indium monophosphide, (110) film, roughly 10 angstroms thick by GW (G0W0 from r²SCAN) → calculated energy gap 1.94 eV
ZnPS3 in #148 by r²SCAN+D3(BJ) → calculated energy gap 2.59 eV [experiment: ZnPS3 (C2/m): band gap = 3.5 eV]
Y4AlCl5 in #12, (0 1 0) surface plane, 7.5 Å thick film by HISS → calculated energy gap 0.36 eV
Ag3Sn in P63/mmc, (0001) surface, 9.5 Å film by HSE06 → calculated energy gap 0.00 eV [experiment: bulk Ag3Sn (Pmmn): band gap = 0 eV (a metal, no gap)]
In2Te in #12, (0 0 1) surface plane, 6.2 Å thick film by HSE06 → calculated energy gap 0.00 eV
Ba2SrMg in #99, (1 1 0) surface plane, 15.0 Å thick film by PBEsol → calculated energy gap 0.00 eV
AgAuCuSn, (010) film, ~9 Å thick, indexed on the ordered crystal's axes, outermost Ag replaced by Pd by HSE06 → calculated energy gap 0.00 eV
InSeO3F in #2 by r2SCAN → calculated energy gap 3.82 eV